- As2 Ga4 P1 Sb1 [No. 111], +3% equibiaxial strain in (001): DFT (PBE) average volume per atom 25.3 A^3/atom
- BST50 [No. 25]: SevenNet-0 (machine-learned potential) average volume per atom 12.9 A^3/atom
- LaMnPS [P4/nmm], at 8 GPa: DFT (PBEsol) average volume per atom 16.9 A^3/atom
- La1 Lu1 O7 Si2 [No. 5]: MACE-MPA-0+D3(BJ) (machine-learned potential) average volume per atom 13.4 A^3/atom
- Cr1 Ge2 La1 Mn1 [No. 119]: PET-OMat-S (machine-learned potential) (remark: not the ground state) average volume per atom 18.9 A^3/atom
- boron phosphide [No. 42]: DFT-LDA average volume per atom 15.9 A^3/atom [observed: BP (F-43m): volume = 11.77 Å³/atom (diffraction)]
- Al3 B1 N4 [No. 8]: DFT-LDA average volume per atom 9.0 A^3/atom
- Ba1 F6 Te1 [No. 43]: r2SCAN meta-GGA average volume per atom 15.9 A^3/atom [observed: volume = 16.11 Å³/atom (diffraction)]